{"compound": "InGa5NSb5", "space_group": "No. 25", "method": "PET-OMat-S (machine-learned potential)", "remark": "without LO-TO splitting", "ω_max(Γ) [cm-1]": 311}
{"compound": "nickel monosilicide", "space_group": "No. 59", "system": "at p = 4 GPa", "observed": "NiSi (Pnma): highest zone-centre phonon 398 cm⁻¹ (film, Raman scattering at room temperature)", "method": "PBEsol", "remark": "without LO-TO splitting", "ω_max(Γ) [cm-1]": 439}
{"compound": "SrZrCO", "space_group": "No. 156", "method": "PBEsol", "remark": "without LO-TO splitting", "ω_max(Γ) [cm-1]": 566}
{"compound": "orthorhombic tin(II) fluoride", "method": "PBEsol", "remark": "without LO-TO splitting", "ω_max(Γ) [cm-1]": 414}
{"compound": "Ag2TaNbO6", "space_group": "No. 5", "method": "SevenNet-l3i5 (machine-learned potential)", "remark": "without LO-TO splitting", "ω_max(Γ) [cm-1]": 730}
{"compound": "orthorhombic SiSe2", "space_group": "Ibam", "system": "+0.75% biaxial strain in the (001) plane", "observed": "unstrained SiSe2 (bulk chain structure of edge-sharing tetrahedra, Ibam): highest zone-centre phonon 515 cm⁻¹ (Raman)", "method": "PBEsol+D3", "remark": "doubtful: it relaxed to a cell whose proportions differ from the given one's by over 8%; without LO-TO splitting", "ω_max(Γ) [cm-1]": 508}
{"compound": "C15 ZrMo2", "space_group": "Fd-3m", "system": "-0.8% biaxial strain in the (001) plane", "method": "r2SCAN", "remark": "without LO-TO splitting", "ω_max(Γ) [cm-1]": 327}
{"compound": "cubic perovskite rubidium zinc fluoride", "space_group": "No. 221", "method": "PBEsol", "remark": "without LO-TO splitting", "ω_max(Γ) [cm-1]": 375}